Computed values

Experimentally, unstrained PbS0.5Se0.5 (alloy, Fm-3m) has a band gap of 0.33 eV (300 K). At the HSE06 hybrid DFT level, tetragonal ordered PbS0.5Se0.5 (P4/nmm) (strained +0.75% in shear between [100] and [001]) shows a computed band gap of 0.85 eV.

According to RPBE, monoclinic ordered Hf0.25Ti0.75Si (P21/m) (P21/m atomic arrangement with 30% mixed pairs) has a density of states within about 0.4 eV of the Fermi level of 0.391 states/eV per atom.

Measurements on unstrained BaTiO3 (P4mm) find a smallest direct gap of 3.05 eV (298 K, optical absorption). At the GW (G0W0 from PBE) level, BaTiO3 (Amm2) (+1% biaxial strain in the (010) plane) shows a computed smallest direct gap of 4.075 eV.

According to DFT (PBEsol), wurtzite AlAs (P63mc) (-3.6% uniaxial strain along [11-20], other dimensions held) has an energy relative to the unstrained cell of 12.72 meV/atom and a uniaxial stress, positive in tension of -5.001 GPa.

According to DFT-LDA, tetragonal ordered GeS0.5Se0.5 (P4/mmm) has a lowest optical phonon at the zone centre (negative if imaginary) of -101.8 cm⁻¹.

Experimentally, K2CdSe2O6 (R-3m) has a = 5.697, c = 18.949 Å (298 K, diffraction). At the r2SCAN meta-GGA level, rhombohedral K2CdSe2O6 (R-3m) shows a lattice constant a of 5.711 Å, a lattice constant c of 18.92 Å, a density of 4.144 g/cm³ and a mean distance to the nearest neighbour of 1.959 Å.

At the GFN1-xTB (tight binding) level, rhombohedral ordered AlAs0.75Sb0.25 (R3m) (at p = 2 GPa) (remark: without LO-TO splitting) shows a highest zone-center phonon frequency of 425 cm⁻¹.

According to PBE+D3(BJ), monoclinic Hg3S2Te (C2) (P1 atomic arrangement with 13% mixed pairs) has a mean electron effective mass of 0.52 electron masses.

According to RPBE, a two-dimensional structure of Zn2PBr has a computed smallest direct gap of 0.568 eV.

Experiment gives GaN (P63mc) a volume of 11.52 Å³/atom (diffraction). According to DFT (PBEsol), hexagonal GaN (gallium(III) nitride) (P-6m2) has a volume of 10.1 Å³ per atom.

At the DFT (PBEsol) level, ScInN2 (R-3m) (-1% biaxial strain in the (0001) plane) shows a lattice constant a of 3.201 Å, a lattice constant c of 31.55 Å, a density of 6.681 g/cm³, a mean distance to the nearest neighbour of 2.255 Å, a shortest distance from N to its first shell of neighbours of 2.222 Å and a longest distance from N to its first shell of neighbours of 2.301 Å.

According to DFT-LDA, orthorhombic iron diselenide (+1.2% [010] uniaxial strain) (remark: doubtful) has an energy relative to the unstrained cell of 2.278 meV/atom and a uniaxial stress, positive in tension of 3.803 GPa.

At the rev-vdW-DF2 level, WVSe3Te (P3m1) shows a density of states within about 0.4 eV of the Fermi level of 0.350 states/eV per atom, a spin polarisation near the Fermi level of -22.10 % and a largest spin moment on one atom of 0.864 μB.

According to r2SCAN meta-GGA, orthorhombic CrCoBr4 (Cmmm) (at p = 4 GPa) has a net magnetic moment of 0.17 μB per atom.

At the DFT (PBEsol) level, cubic LiAg2Cd (Fm-3m) shows a density of 8.226 g/cm³, a mean distance to the nearest neighbour of 2.801 Å, a lattice constant a of 6.468 Å and a mean distance from the Li site to its 8 nearest neighbours of 2.801 Å.

At the DFT (PBEsol) level, monoclinic ordered Ga1.5Al0.5O3 (Cm) (strained +1.5% in shear between [100] and [010]) shows an energy relative to the unstrained cell of 0.704 meV/atom and a shear stress of 1.480 GPa.

At the r2SCAN meta-GGA level, rhombohedral LaYCr2O6 (R3) (at p = 5 GPa) shows a net magnetic moment of 0.00 μB per atom.

At the MACE-MPA-0 (machine-learned potential) level, hexagonal BeAl (P-6m2) shows a formation energy of 0.29 eV per atom.

At the DFT (PBE) level, a sheet of ZrSn3S8 shows an ionization potential of 6.80 eV.

According to PET-OMat-S (machine-learned potential), Al3P2As (P3m1) has a volume of 21.7 Å³ per atom.

At the CHGNet 0.3.0 (machine-learned potential) level, monoclinic Si2CGe (Cm) (+2% (001) biaxial strain) shows a volume of 15.1 Å³ per atom.

At the WC level, SrCaAsBr (P4/mmm) shows a bulk modulus of 42 GPa.

According to rVV10, tetragonal SnCuO2 (P4mm) has a lattice constant a of 3.896 Å, a density of 5.636 g/cm³ and a mean distance to the nearest neighbour of 2.056 Å.

At the r2SCAN meta-GGA level, thortveitite-type magnesium pyroarsenate (+2% [100] uniaxial strain) shows a mean electron effective mass of 0.41 electron masses.